Computed values

| Formula | Space group | System | Method | Remark | Result | experiment |
|---|---|---|---|---|---|---|
| indium gallium zinc oxide (InGaZnO4) | #160 | - | HSE06@PBE | - | calculated widest gap near the Fermi level 3.068 eV; calculated gap between filled and empty levels 3.068 eV | InGaZnO4 (R-3m): band gap 3.27 eV (powder, optical gap) |
| zinc-blende tin monocarbide(110) surface | - | d_slab = 9.0 Å, hydrogen termination | WC | doubtful: it includes the strain energy of another functional's geometry | surface energy relative to the bulk and H2 molecules -0.282 J/m² | - |
| NaBiO2 | C2/c | (001) surface, 9.6 Å film | PET-OMAD-S+D3(BJ) (machine-learned potential) | - | surface energy 0.74 J/m2 | - |
| PtTaS3Se | - | sheet | revPBE | - | density of states within about 0.4 eV of the Fermi level 0.467 states/eV per atom | - |